Computed values

Experimentally, Al6C3N2 (R-3m) has a volume of 11.08 Å³/atom (diffraction). We ran GGA-PBEsol on rhombohedral Al6C3N2 [R-3m, no. 166] and found that its volume is 11 Å³ per atom.